Computed values

PET-OMat-S+D3(BJ) (machine-learned potential) gives zinc-blende ZnSe (space group F-43m) (-2% biaxial strain in the (111) plane) a volume of 22.1 Å³/atom. When unstrained ZnSe (F-43m) is measured, the volume is 22.76 Å³/atom (diffraction).
PBE gives Al2 Mo1 Ti1 (space group No. 139) a volume of 15.6 Å³/atom.
PBE gives delafossite AgInO2 (space group R-3m) (at 16 GPa) a volume of 13.8 Å³/atom. In the lab, AgInO2 (R-3m) at ambient pressure shows a volume of 14.63 Å³/atom (diffraction).
LDA predicts that tetragonal PbTiO$_{3}$ (at 5 GPa) has a volume of 11.6 Å³/atom. In experiments on PbTiO3 (P4mm) at ambient pressure, the volume is 12.67 Å³/atom (158 K, diffraction).